First-principles data

Q: What does DFT-PBEsol give for the (001) facet of pyrite-type PdSe2 (film thickness 15.8 Å)?
A: The WF is 4.89 eV.
As measured, PdSe2 (puckered pentagonal layered, Pbca) has a work function of 4.88 eV (film, 20 layers, Kelvin probe force microscopy).

Task: estimate the HSE06+D3(BJ)-ATM result for a thin film exposing the (10-10) face of Sc2VN3 (roughly 8 Å in thickness, a {211} face of the cubic parent, outermost scandium substituted with indium) (remark: doubtful: this k-mesh is coarse for a metal).
Answer: WF 4.58 eV

Q: What does DFT-PBE give for the (110) facet of D03 Fe3Al (film thickness 4.1 Å)?
A: The WF is 4.67 eV.

Task: estimate the DFT-PBEsol result for the (10-10) facet of hexagonal ZrRuP (film thickness 11.1 Å).
Answer: WF 3.56 eV